| Compound | Space group | Case | Theory | Remark | Result | observed |
|---|---|---|---|---|---|---|
| rutile GeO2 | P42/mnm | +2.4% biaxial strain in the (001) plane | DFT-PBE | - | (001) out-of-plane strain -1.312 % | - |
| rock-salt CsCl | Fm-3m | - | DFT-PBEsol | - | effective mass of electrons 0.40 m_0 | - |
| InAlO2 | R-3m | - | DFT-r2SCAN | - | crystal density 6.251 g cm⁻³; mean NN distance 2.143 Å; a-axis length 2.886 Å; length of lattice vector c 19.20 Å; mean In-site bond distance (CN = 12) 2.833 Å | - |
| CdGePSb | R3m | on the lattice of CdGePAs | DFT-PBE | - | average Fermi velocity 3.833 10⁵ m/s | - |
| Ca₃In₂ | P4/mbm, tetragonal | - | DFT-r2SCAN | - | ΔHf -0.49 eV atom⁻¹ | - |
| Ti₂GaAl | P4/mmm, tetragonal | +1.5% biaxial strain parallel to (001) | DFT-PBEsol | - | V/N 15.7 Å³ per atom | - |
| Sn₃SO₆ | - | sheet | DFT-PBEsol | - | effective mass of electrons 0.54 m_0 | - |
| Cs₄TiGeCl₁₂ | R-3m, rhombohedral | - | DFT (LDA) | - | computed band-gap energy 2.16 eV | - |
| Cs₃Ag₂Cl₅ | P4/mmm, tetragonal | - | PET-MAD-S 1.6 (machine-learned potential) | without LO-TO splitting | highest optical phonon frequency at Γ 210 cm-1 | - |
| zinc-blende InSb | - | - | DFT-PBEsol | - | Vickers hardness (empirical model) 3.221 GPa; longitudinal wave velocity of the polycrystalline aggregate 3.556 km s⁻¹; shear sound speed (polycrystalline) 1.929 km s⁻¹; Debye temperature ΘD from the average sound velocity 197.3 K | microindentation hardness = 220 kgf/mm², longitudinal speed of sound = 3.66 km/s (298 K), transverse speed of sound = 1.91 km/s (293 K), Debye temperature = 203 K |
| galena (PbS) | Fm-3m, cubic | - | DFT-PBEsol | - | VRH shear modulus G 33.20 GPa; Hill Young's modulus EH 84.13 GPa; elastic stiffness coefficient c11 149.1 GPa; elastic stiffness coefficient c12 15.72 GPa; elastic stiffness coefficient c44 19.98 GPa | shear modulus = 32.6 GPa (galena), Young's modulus = 71.5 GPa (galena), C11 = 124 GPa (300 K), C12 = 29.8 GPa (galena, single crystal, 298 K), C44 = 23 GPa (300 K) |
| wurtzite MgO | - | +2% biaxial strain parallel to (11-20) | PBE0@PBE | - | computed smallest direct gap 5.751 eV | unstrained MgO (Fm-3m): band gap = 7.6 eV |
| CdSn₄S₅ | I4/mmm, tetragonal | - | vdW-DF-C09 | - | V/N 23.7 Å³ per atom | - |
| ZnHgTe₂ | P3m1, trigonal | - | Stillinger-Weber (force field) | - | elastic stiffness coefficient c44 13.67 GPa; Poisson's ratio from the Hill-averaged bulk and shear moduli 0.341; longitudinal wave velocity of the polycrystalline aggregate 3.179 km s⁻¹; shear sound speed (polycrystalline) 1.563 km s⁻¹; Debye temperature ΘD from the average sound velocity 166.5 K | - |
| SnCdSeTe | P4mm, tetragonal | - | DFT-PBE | - | V/N 28.6 Å³ per atom | - |
| TaN | P-6m2, hexagonal | with the lattice vectors of WN | PET-MAD-S 1.6 (machine-learned potential) | - | VRH shear modulus G 267.3 GPa; Hill Young's modulus EH 639.5 GPa; elastic stiffness coefficient c11 717.9 GPa; elastic stiffness coefficient c12 217.2 GPa; elastic stiffness coefficient c13 121.5 GPa; elastic stiffness coefficient c33 801.7 GPa | unstrained TaN (ε, P-62m): Young's modulus = 575.65 GPa (293 K) |
| LaHfNO₂ | Pmma, orthorhombic | - | DFT-PBEsol | doubtful | mh* (harmonic average over directions) 0.595 m_0 | - |
| gamma-P₃N₅ | Imm2, orthorhombic | -2.4% biaxial strain parallel to (001) | DFT-PBEsol | - | V/N 8.9 Å³ per atom | unstrained P3N5 (Imm2): volume = 9.25 Å³/atom (diffraction) |
| GaAlNP | P3m1, trigonal | biaxially strained by +2% in the (0001) plane, cell otherwise fixed | DFT-HSE06 | - | computed smallest direct gap 0.165 eV | - |
| Cs2GeBrI5 | I4mm | - | PET-OMAD-S (machine-learned potential) | without LO-TO splitting | highest optical phonon frequency at Γ 180 cm-1 | - |
| ferrotapiolite (FeTa₂O₆) | - | - | DFT-r2SCAN | - | highest spin magnetic moment among all atomic sites 3.680 μ_B | ordered moment = 4.08 μB (for Fe) |
| MgIn₂HfO₆ | P-3m1, trigonal | ε = +2.25% along [11-20], all other strain components zero | PET-MAD-S 1.6 (machine-learned potential) | - | E(ε) − E(0) 4.380 meV/atom; uniaxial stress (+ tensile, − compressive) 4.804 GPa | - |
| Zn₂SbTaAs₄ | Pmm2, orthorhombic | - | MACE-MPA-0 (machine-learned potential) | without LO-TO splitting | highest optical phonon frequency at Γ 221 cm-1 | - |
| Al₄SeS₃ | P-6m2, hexagonal | - | DFT-HSE06 | - | computed band-gap energy 2.05 eV | - |
| K₃InCl₆ | Fm-3m, cubic | under an applied pressure of 4.5 GPa | LAK | - | effective mass of electrons 0.45 m_0 | - |
| In₂Ga₂AlAs₅ | R3m, rhombohedral | 43% unlike-species pairs, R3m ordering | PBE+D3(BJ) | - | computed band-gap energy 0.00 eV | - |
| TaAlAs | C2, monoclinic | - | PET-OMat-S (machine-learned potential) | - | ΔHf -0.24 eV atom⁻¹ | - |
| TiSn3S8 | R-3m | - | DFT (LDA) | - | V/N 21.4 Å³ per atom | - |
| Pb₃Zr₂TiO₉ | Cm, monoclinic | uniaxial strain ∥ [001]: +2.25% | DFT-PBE | - | E(ε) − E(0) 2.701 meV/atom; uniaxial stress (+ tensile, − compressive) 2.676 GPa | - |
| Ge₂SbAlSe₅ | P3m1, trigonal | -0.8% biaxial strain parallel to (0001) | HSE06@PBE | - | computed band-gap energy 0.51 eV | - |
| WMoS₂Se₂ | P3m1, trigonal | -1% biaxial strain parallel to (0001) | PET-OMat-S+D3(BJ) (machine-learned potential) | - | V/N 18.3 Å³ per atom | - |
| Sn | P6₃/mmc, hexagonal | - | DFT (LDA) | - | bulk modulus B 46 GPa | Sn (beta-Sn, body-centred tetragonal, I41/amd): bulk modulus = 54.7 GPa (300 K, room-temperature compression) |